Computed values

PBEsol run on NaLiTaNbO6 in C2 finished: density = 5.140 g/cc, ⟨d_NN⟩ = 1.991 angstrom, cell parameter a = 5.126 angstrom, lattice constant b = 9.652 angstrom, unit-cell parameter c = 5.299 angstrom, cell angle beta (conventional cell) = 99.87 °
r²SCAN+D3(BJ)-ATM run on WSeS (tungsten sulfoselenide) in C2/m, monoclinic, ultrathin sheet, 4 monolayers finished: theoretical E_g = 1.25 eV [expt.: WSeS (P3m1): optical gap = 1.9 eV (film, 1 layer, 0 K, photoluminescence)]
PBE run on Li₄H₃ZnN₃ in Imm2, orthorhombic, point defect Ga_{Zn}, 1 out of 4 (remark: doubtful) finished: substitution energy E_sub = 0.95 eV
r2SCAN run on Ga₆P₅N in P31m, trigonal finished: ΔH_f = -0.47 eV per atom
PBEsol run on wurtzite zinc telluride, (11-20) surface plane, 6.5 Å thick film finished: conduction band minimum below the vacuum level = 3.52 eV [expt.: ZnTe (cubic, F-43m): electron affinity = 3.5 eV]
MACE-MPA-0 (machine-learned potential) run on Mg₂CdZn₂O₅ in R3m, rhombohedral finished: bulk elastic modulus = 106 GPa
rev-vdW-DF2 run on ReWMo₂P₄I₄ in Pm, monoclinic finished: N(E) within ~0.4 eV of E_F = 0.567 states/eV per atom
PET-MAD-S 1.6+D3(BJ) (machine-learned potential) run on Ag₂MgGeTeS₃ in Cc, monoclinic finished: volume per atom = 23.7 Å3/atom
rigid-ion Morse (force field) run on BaCaSn₂O₆ in Fm-3m, cubic finished: volume per atom = 13.5 Å3/atom
r2SCAN run on ordered Sr₀.₇₅Ca₀.₂₅Pb₃ in Im-3m, cubic finished: theoretical E_g = 0.00 eV
PBEsol run on InGaAl2O6 in Cm, neutral O vacancy (next to 1 Al and 2 Ga), 30-atom cell, from the pure elements finished: formation energy = 4.32 eV
MACE-MPA-0 (machine-learned potential) run on Zr2Pt2SiGe3 in Pmm2 finished: ΔH_f = -0.63 eV per atom